DFT results

Within hybrid DFT (HSE06), Ag2InAsSe4 (Aem2) is found to have a volume of 27.7 Å3/atom. Within DFT (r2SCAN), tetragonal Sc2N (I41/amd, No. 141) is found to have a volume of 16.1 Å3/atom. tetragonal In4Pd5Zr (P4/mmm, No. 123) was studied in PET-MAD-S 1.6 (machine-learned potential), where its volume equals 17.9 Å3/atom. orthorhombic Mo10WTi3Ta2 (Pmmm, No. 47) was studied in DFT (r2SCAN), where its volume equals 15.9 Å3/atom. ZrPt4Au4 (I4/mmm) was studied in MACE-MPA-0 (machine-learned potential), where its volume equals 17.0 Å3/atom. tetragonal CsCO (I4/mmm, No. 139) was studied in DFT (PBEsol), where its volume equals 20.8 Å3/atom. Within DFT (PBEsol), monoclinic Sn2Pb2ZnTe5 (Cm, No. 8) is found to have a volume of 32.0 Å3/atom. Within DFT (r2SCAN), RhPt2Zn (I4/mmm) is found to have a volume of 14.5 Å3/atom. Within BEEF-vdW, tetragonal BiPu2Sb (P4/mmm, No. 123) is found to have a volume of 33.1 Å3/atom. tetragonal PtTl2Cl4Br2 (I4/mmm, No. 139) was studied in hybrid DFT (HSE06), where its volume equals 29.3 Å3/atom. CaNi4Sn6 (I-42m) was studied in MACE-MPA-0 (machine-learned potential), where its volume equals 20.0 Å3/atom. tetragonal Cu4MnSc5 (P4/mmm, No. 123) was studied in DFT (r2SCAN) (remark: doubtful), where its volume equals 17.4 Å3/atom. Within DFT (r2SCAN), Ag7InSn2 (C2/m) is found to have a volume of 19.2 Å3/atom. Within hybrid DFT (HSE06), orthorhombic InBiSe3 (Pnma, No. 62) is found to have a volume of 28.5 Å3/atom. FeIr2Pt (I-4m2) was studied in PET-OMat-S (machine-learned potential), where its volume equals 13.8 Å3/atom. Within DFT (r2SCAN), orthorhombic InK2Cl3 (Immm, No. 71) is found to have a volume of 31.7 Å3/atom. Within DFT (PBEsol), HgP2 (Pna21) is found to have a volume of 22.5 Å3/atom. trigonal Cu3Ni6RuCo5 (P31m, No. 157) was studied in PET-OMat-S (machine-learned potential), where its volume equals 11.2 Å3/atom. Sr3Ca3V4O14 (Cmmm) was studied in PET-OMAD-S (machine-learned potential), where its volume equals 11.6 Å3/atom. hexagonal rubidium nickel tribromide (P63/mmc, No. 194) was studied in SevenNet-l3i5 (machine-learned potential) (remark: not the ground state), where its volume equals 30.2 Å3/atom. As measured, it has a volume of 28.40 Å³/atom (diffraction). Within DFT (PBEsol), MnCrIr6 (P-6m2) is found to have a volume of 13.4 Å3/atom. Within DFT (r2SCAN), Ba2NiSbO6 (Fm-3m) is found to have a volume of 12.9 Å3/atom. Within DFT (r2SCAN), monoclinic Fe4V3TaP4 (Pm, No. 6) is found to have a volume of 11.5 Å3/atom. Within r2SCAN+D3(BJ)-ATM, tetragonal Na2RbSbO4 (I-42m, No. 121) is found to have a volume of 16.7 Å3/atom. Within r2SCAN+SOC, B2 TcV is found to have a volume of 13.6 Å3/atom. Experimentally, it has a volume of 13.84 Å³/atom (diffraction). trigonal Bi2Sr2Ba (P-3m1, No. 164) was studied in DFT (PBEsol), where its volume equals 41.1 Å3/atom. Within r2SCAN+rVV10, rhombohedral Ni3MgF8 (R-3m, No. 166) is found to have a volume of 11.0 Å3/atom. Within optPBE-vdW, monoclinic LuY3Si4 (Cm, No. 8) is found to have a volume of 21.5 Å3/atom. monoclinic MoZrO5 (C2/c, No. 15) was studied in hybrid DFT (HSE06) (remark: doubtful: it relaxed to a cell whose proportions differ from the given one's by over 8%), where its volume equals 17.4 Å3/atom. RaO (P63/mmc) was studied in PET-MAD-S 1.6 (machine-learned potential), where its volume equals 22.6 Å3/atom. Within PET-OMat-S (machine-learned potential), monoclinic HfAg2P2 (C2/m, No. 12) is found to have a volume of 18.4 Å3/atom. NbPd6Zn (P4/mmm) was studied in DFT (PBEsol), where its volume equals 14.6 Å3/atom.